First-principles data

YbNi4P2 (space group P4_2/mnm) by r²SCAN -> lattice parameter a 7.043 Å, c-axis length 3.537 Å, ρ_calc 8.892 g/cm³, average nearest-neighbour interatomic distance 2.348 Å, shortest interatomic distance 2.277 Å [expt.: a = 7.056, c = 3.588 Å (tetragonal ZrFe4Si2 type, 300 K, powder X-ray diffraction)]
Ca4Bi2O (space group I4/mmm) by r²SCAN -> lattice parameter a 4.737 Å, c-axis length 16.50 Å [expt.: a = 4.719 Å]
In2B5N7 (space group Cm), Cd substituting for In (site 2 of 2), 16.7% Cd by r²SCAN -> lattice parameter a 14.22 Å, b 2.679 Å, c-axis length 6.628 Å, average bond length at the dopant site (4 nearest neighbors) 2.249 Å, relative change in mean atomic volume 0.123 %
ZrTi2Al5 (space group I4/mmm), Si_Al (next to 8 Al and 4 Zr), 1 in 25 by r²SCAN -> lattice parameter a 3.990 Å, c-axis length 16.63 Å, average bond length at the dopant site (12 nearest neighbors) 2.891 Å, relative change in mean atomic volume -0.420 %